{"formula": "ZnSO₄·7H₂O", "sg": "P2₁2₁2₁, No. 19", "xc": "LDA", "elastic constant C33 [GPa]": 47.5, "elastic constant C44 [GPa]": 14.9, "elastic constant C66 [GPa]": 22.5}
{"formula": "stibnite Sb₂S₃", "xc": "HSE06+D3", "elastic constant C33 [GPa]": 62.9, "elastic constant C44 [GPa]": 40.2, "elastic constant C66 [GPa]": 13.7}
{"formula": "Bi₂ZnB₂O₇", "sg": "Pba2, No. 32", "xc": "LDA", "elastic constant C33 [GPa]": 186, "elastic constant C44 [GPa]": 62.5, "elastic constant C66 [GPa]": 48.8}
{"formula": "LaNiO2", "sg": "P4/mmm", "xc": "LAK", "elastic constant C33 [GPa]": 236, "elastic constant C44 [GPa]": 45.4, "elastic constant C66 [GPa]": 95.6}
{"formula": "B2 LaAg", "xc": "LAK", "elastic constant C33 [GPa]": 66.0, "elastic constant C44 [GPa]": 18.9, "elastic constant C66 [GPa]": 18.9, "expt.": "C44 = 20.9 GPa (270 K, elastic constant measurement)"}
{"formula": "rhodochrosite (MnCO3)", "sg": "R-3c", "xc": "LDA", "elastic constant C33 [GPa]": 135, "elastic constant C44 [GPa]": 47.8, "elastic constant C66 [GPa]": 68.2, "expt.": "C33 = 133 GPa (Brillouin scattering), C44 = 44.5 GPa (Brillouin scattering), C66 = 66 GPa (Brillouin scattering)"}
{"formula": "cubic Hf3N4", "sg": "I-43d", "xc": "HSE06", "elastic constant C33 [GPa]": 420, "elastic constant C44 [GPa]": 119, "elastic constant C66 [GPa]": 119}
{"formula": "L12 LiAl₃", "xc": "HSE06", "elastic constant C33 [GPa]": 148, "elastic constant C44 [GPa]": 39.9, "elastic constant C66 [GPa]": 39.9}
{"formula": "ZnSe", "xc": "revTPSS", "elastic constant C33 [GPa]": 82.8, "elastic constant C44 [GPa]": 37.1, "elastic constant C66 [GPa]": 37.1, "expt.": "C44 = 44 GPa (cubic, 293 K)"}
{"formula": "zinc-blende SiC", "xc": "PBE+D3", "elastic constant C33 [GPa]": 393, "elastic constant C44 [GPa]": 248, "elastic constant C66 [GPa]": 248, "expt.": "C44 = 236 GPa"}
{"formula": "K2Ca(CO3)2", "sg": "R-3m", "xc": "RPBE", "elastic constant C33 [GPa]": 28.8, "elastic constant C44 [GPa]": 8.9, "elastic constant C66 [GPa]": 32.2}
{"formula": "LaB6", "sg": "Pm-3m", "xc": "vdW-DF3-opt2", "elastic constant C33 [GPa]": 480, "elastic constant C44 [GPa]": 92.1, "elastic constant C66 [GPa]": 92.1, "expt.": "C44 = 90.1 GPa (single crystal, 300 K, sound velocity)"}
{"formula": "alpha-Sr₃(PO₄)₂", "xc": "BLYP", "elastic constant C33 [GPa]": 148, "elastic constant C44 [GPa]": 28.0, "elastic constant C66 [GPa]": 30.5}
{"formula": "monoclinic CaSi₂O₅", "xc": "revTPSS", "elastic constant C33 [GPa]": 357, "elastic constant C44 [GPa]": 22.1, "elastic constant C66 [GPa]": 90.5}
{"formula": "LiLuF₄", "sg": "I4₁/a, No. 88", "xc": "LDA", "elastic constant C33 [GPa]": 195, "elastic constant C44 [GPa]": 43.9, "elastic constant C66 [GPa]": 21.3}
{"formula": "spherocobaltite (CoCO₃)", "xc": "optB86b-vdW", "elastic constant C33 [GPa]": 156, "elastic constant C44 [GPa]": 51.9, "elastic constant C66 [GPa]": 66.9}